Task: estimate the r²SCAN result for Zr$_4$Co$_7$Ge$_6$ [No. 229].
Answer: E$_f$ -0.54 eV per atom

Task: estimate the PBE result for an isolated sheet of SnZrS$_4$.
Answer: CBM depth below vacuum 6.47 eV

Q: What does PBEsol give for α-Zr [P63/mmc] (-2.4% biaxial strain in the (0001) plane)?
A: The average volume per atom is 21.9 Å3/atom.
Experimentally, unstrained Zr (P63/mmc) has a volume of 23.28 Å³/atom (diffraction).

Q: What does PBE give for LiNbO2 [P63/mmc] (-3.6% uniaxial strain along [0001], other dimensions held)?
A: The m$_h$* (harmonic average over directions) is 0.614 m_e, the E(ε) − E(0) is 10.83 meV per atom and the applied uniaxial stress (σ > 0 for tension) is -9.582 GPa.